With DFT (PBEsol), we obtain for HfZr₂N₂ (Immm) (remark: without LO-TO splitting) a highest phonon wavenumber at q = 0 (without LO–TO splitting) of 547 cm⁻¹.
With DFT (PBEsol), we obtain for BaLiSeF (P4/nmm) a softest optical mode frequency at q = 0 (negative if unstable) of 80.07 cm⁻¹, a direction-averaged optical dielectric constant of 4.295, a long-wavelength refractive index n∞ averaged over polarisation directions of 2.072 and a Δn (ne − no) of -0.118.
With GW (G₀W₀@r²SCAN), we obtain for Sr₂MnF₆ (Cmce) a theoretical Eg of 6.57 eV.
Calculations on C₁₀H₆O₆ (C2/c) (P = 6 GPa) with r²SCAN+D3(BJ) (remark: doubtful) yield a distance from oxygen to the closest atom in its first coordination shell of 1.022 Å.
With MS-PBEl, we obtain for Cu₂HPSe₄ (P1) a theoretical Eg of 0.70 eV.
Calculations on BaCaPCl (R3m) with r²SCANh yield a theoretical Eg of 2.14 eV.
With r2SCAN meta-GGA, we obtain for YGaS₃ (Pnma) a volume of 19.8 Å³ per atom.
With HSE06 hybrid DFT, we obtain for Nb₃MnSi₂Sn₂ (P-6m2) a volume of 18.6 Å³ per atom.
As measured, Ca3SiO (Imma) has a band gap of 0.87 eV (powder, diffuse reflectance). Calculations on Ca₃SiO (Imma) with evGW@r²SCAN yield a theoretical Eg of 0.96 eV.
With r2SCAN meta-GGA, we obtain for Li2BaAsP (I4mm) a lattice constant a of 4.492 Å, a c lattice constant of 10.38 Å, a ρ of 4.075 g/cm^3 and a mean nearest-neighbour distance of 2.693 Å.
Calculations on Zr₄S₅Se₂Te (P3m1) (P = 8 GPa) with rev-vdW-DF2 yield a volume of 20.6 Å³ per atom.
Calculations on ZrMnPd₆ (P4/mmm) (fixed TaMnPd₆ cell) with r2SCAN meta-GGA yield an incompressibility of 198 GPa.